Calculations on orthorhombic Cs₂SiP₂ in Ibam with r2SCAN meta-GGA yield a V/N of 33.4 Å³/atom. Measurements on Cs2SiP2 (Ibam) find a volume of 32.66 Å³/atom (diffraction).